Calculated properties

crystal	space group	system	functional	result	experiment
triclinic Tl2PbTcCl8 (thallium lead technetium chloride)	P-1	-	r2SCAN+rVV10	calculated direct gap E_g^dir 1.55 eV; calculated energy gap including spin-orbit interaction 1.50 eV	-
hexagonal ScCr6Si6 (scandium chromium silicide)	P6/mmm	-	r2SCAN meta-GGA	Sc-3d N(E_F) per eV per Sc atom 0.43; Cr-3d N(E_F) per eV per Cr atom 0.91; Si-3p N(E_F) per eV per Si atom 0.10	-
tetragonal intermetallic ZrPt9Ga2	P4/mmm	-	r2SCAN meta-GGA	shear modulus G 80.3 GPa; elastic modulus (E) 216 GPa; Poisson coefficient 0.35; mass density 17.9 g/cm3; inverse volume compressibility 237 GPa; universal anisotropic index 0.21	-
monoclinic intermetallic La3Ru2Al3	C2/m	99Ru Mössbauer resonance	r2SCAN meta-GGA	Ru isomer shift relative to Ru metal -0.18 mm/s; nuclear quadrupole coupling constant of ruthenium 1.49 mm/s; V_zz(Ru) 19.2 ×10²¹ V/m²; Ru-site field-gradient asymmetry parameter 0.70	-
orthorhombic KMoO2(AsO4)	Pnma	-	r2SCAN meta-GGA	average QTAIM atomic volume of K 18.4 Å^3; average QTAIM atomic volume of Mo 9.1 Å^3; average QTAIM atomic volume of As 7.7 Å^3; average QTAIM atomic volume of O 14.9 Å^3	-
post-perovskite calcium iridate	-	-	r2SCAN meta-GGA	incompressibility 180 GPa	bulk modulus 180.2 GPa (powder, in situ x-ray diffraction under pressure)
rhombohedral Ni6Ga8Si (nickel gallium silicide)	R-3	-	r2SCAN meta-GGA	density of states at the Fermi level 0.23 per eV per atom	-
hexagonal Hf4AuAlN2 (hafnium gold aluminum nitride)	P-6m2	-	r2SCAN meta-GGA	R at λ = 450 nm 50 %; R at λ = 550 nm 48 %; R at λ = 633 nm 54 %; R at λ = 650 nm 56 %	-
rhombohedral intermetallic Sc4PtCu2Ag	R-3m	-	r2SCAN meta-GGA	unscreened free-electron (Drude) plasma energy 4.38 eV; minimum unscreened plasma energy over polarizations 4.29 eV; lowest plasmon energy 12.58 eV; LSPR quality factor −ε′/ε″ (λ = 633 nm) 0.62; opaque-surface solar absorptance α_sol 40 %; luminous transmittance T_lum for a 10 nm thin film 55 %	-
Sc2TiZn	P4/mmm	-	r2SCAN meta-GGA	logarithmic derivative of the magnetic moment with respect to volume 1.48; inverse volume compressibility 74.3 GPa	-
orthorhombic KVO(SO4)2	P212121	-	r2SCAN meta-GGA	number of electrons in occupied 2p states per O atom 4.8; barycentre of the filled part of the O 2p band referenced to the valence band edge E_v -2.79 eV	-
tetragonal Y2CrGaC (yttrium chromium gallium carbide)	P4/mmm	-	r2SCAN meta-GGA	largest local spin moment inside an integration sphere 2.34 μ_B	-
orthorhombic Mg2ZnSe2S	Cmc21	-	r2SCAN with spin–orbit coupling	depth of the split-off band below the valence-band maximum 0.28 eV; spin-orbit-induced spin splitting in the valence band 3 meV; linear spin-splitting coefficient for holes 0.13 eV Å; spin-splitting energy ΔE (CB) 0.00 meV	-
orthorhombic intermetallic Ba3AgTl2	Cmmm	-	r2SCAN meta-GGA	average net Bader charge per Ba atom 1.12 e; average net Bader charge per Ag atom -1.17 e; average net Bader charge per Tl atom -1.10 e	-
hexagonal Gd3ZnAlS7 (gadolinium zinc aluminum sulfide)	P63	-	r2SCAN meta-GGA	total magnetic moment per atom 0.0 μ_B/atom	-
trigonal Ba6AgAs (barium silver arsenide)	P-31c	-	r2SCAN meta-GGA	total magnetic moment per atom 0.0 μ_B/atom	-